* OsO3 (Pm-3m, #221): PET-OMAD-S (machine-learned potential) incompressibility 228 GPa
* Li2O (Fm-3m): PBE incompressibility 81 GPa [experiment: bulk modulus 75 GPa (antifluorite (alpha), powder XRD under pressure)]
* Fe2Co3Cu3 (P-4m2, #115): SevenNet-0 (machine-learned potential) incompressibility 170 GPa
* Cs2AgYBr6 (P4/mmm, #123): PET-OMat-S (machine-learned potential) incompressibility 14 GPa